First-principles data

F<sub>6</sub>NaRb<sub>2</sub>Zn in Fm-3m, cubic | optPBE-vdW | formation enthalpy -2.60 eV per atom
Cl<sub>2</sub>F<sub>2</sub>La<sub>2</sub>Se in R-3m, rhombohedral, +1.2% uniaxial strain along [1-100] | HSE06+D3(BJ) | lowest optical phonon frequency at Γ (imaginary shown as negative) 58.78 cm⁻¹
hexagonal ZrO in P-62m | r²SCAN (remark: without LO-TO splitting) | top zone-centre optical mode 529 cm⁻¹
HfPtS<sub>8</sub>Sn<sub>2</sub> in C2/m, monoclinic, -3% biaxial strain in the (100) plane | HSE06 | lattice constant a 12.57 angstrom | b-axis length 7.164 angstrom | unit-cell parameter c 6.911 angstrom | mass per unit volume 5.478 g cm⁻³ | average distance from each atom to its closest neighbor 2.455 angstrom | min. Sn–1NN distance 2.523 angstrom
AlBN<sub>2</sub> in P3m1, trigonal, -1% biaxial strain in the (0001) plane | HSE06 | computed E<sub>gap</sub> 5.52 eV
2H-WTe2 in P63/mmc, +2% uniaxial strain along [0001], other dimensions held | HSE06 | computed E<sub>gap</sub> 1.29 eV; vs experimental value: WTe2 (1T' monolayer, Pmn21): band gap 0.06 eV (monolayer, film, doped, ARPES)
Cu<sub>2</sub>FePd in P4mm, tetragonal, +1% uniaxial strain along [100] | PBEsol+DMFT | maximum dynamically screened moment of a d shell in the paramagnetic state 2.623 Bohr magnetons | largest instantaneous d-electron local moment 2.795 Bohr magnetons
Co<sub>4</sub>FeRh in Amm2, orthorhombic | PBEsol+DMFT | maximum dynamically screened moment of a d shell in the paramagnetic state 1.732 Bohr magnetons | largest instantaneous d-electron local moment 2.378 Bohr magnetons | quasiparticle mass renormalization 2.318
CdHgZn2S4 in R3m | PBEsol | incompressibility 67 GPa
Mo<sub>4</sub>W<sub>5</sub> in I4/mmm, tetragonal, -1% biaxial strain in the (100) plane | PET-OMAD-S (machine-learned potential) | lowest optical phonon frequency at Γ (imaginary shown as negative) 120.0 cm⁻¹
GaGeV<sub>4</sub> in P4/mmm, tetragonal | HSE06 | incompressibility 190 GPa
PtSbSr in P6<sub>3</sub>/mmc, hexagonal | r²SCAN | computed E<sub>gap</sub> 0.00 eV
BiEr<sub>2</sub>N<sub>2</sub> in I4/mmm, tetragonal | LDA+U | net spin moment 1.18 μ_B/atom
Co<sub>2</sub>GaLiS<sub>4</sub> in I-42m, tetragonal | r²SCAN | maximum spin magnetic moment on a single atom 2.312 Bohr magnetons
As<sub>2</sub>CaP<sub>2</sub>Pd<sub>2</sub> in Immm, orthorhombic | PBEsol (remark: doubtful: the cell and its end members may not have kept one structure) | mixing energy relative to CaPd<sub>2</sub>P<sub>4</sub> and CaPd<sub>2</sub>As<sub>4</sub> in the I4/mmm structure 29.17 meV per atom
Cd3SSeTe in Cm | PBEsol | lowest optical phonon frequency at Γ (imaginary shown as negative) 37.48 cm⁻¹
AgLiLu in P-62m, hexagonal | SevenNet-l3i5 (machine-learned potential) (remark: doubtful: it relaxed to a cell whose proportions differ from the given one's by over 8%) | volume 20.9 Å³/atom
AlGa<sub>3</sub>N<sub>6</sub>Sc<sub>2</sub> in Cmmm, orthorhombic | r²SCAN | formation enthalpy -0.95 eV per atom
BrCl<sub>2</sub>IN<sub>2</sub> in P-1, triclinic | r2SCAN+D4 | computed E<sub>gap</sub> 1.72 eV
NbAgCu4 in F-43m | SevenNet-0 (machine-learned potential) | longitudinal wave speed c<sub>L</sub> in a polycrystal 4.783 km s⁻¹ | transverse acoustic velocity v<sub>T</sub> in polycrystalline form 2.223 km s⁻¹ | θ<sub>D</sub> from elastic constants 310.8 K
Hf<sub>2</sub>KLaO<sub>6</sub> in P4/mmm, tetragonal | PBEsol | lowest optical phonon frequency at Γ (imaginary shown as negative) -61.28 cm⁻¹
Rh2O3(II)-type In<sub>2</sub>O<sub>3</sub>, +0.75% uniaxial strain along [010] | sX-LDA | computed E<sub>gap</sub> 2.25 eV; vs experimental value: unstrained In2O3 (bixbyite): optical gap 3.7 eV (onset of strong direct absorption, not the fundamental gap, optical absorption)
AsAu<sub>5</sub>Mg in P4/mmm, tetragonal | MACE-MPA-0 (machine-learned potential) | C<sub>44</sub> 18.62 GPa | ν<sub>VRH</sub> 0.417 | longitudinal wave speed c<sub>L</sub> in a polycrystal 2.897 km s⁻¹ | transverse acoustic velocity v<sub>T</sub> in polycrystalline form 1.094 km s⁻¹ | θ<sub>D</sub> from elastic constants 137.9 K
Au<sub>2</sub>In<sub>8</sub>NiPd in I4/mmm, tetragonal | r²SCAN (remark: without LO-TO splitting) | top zone-centre optical mode 180 cm⁻¹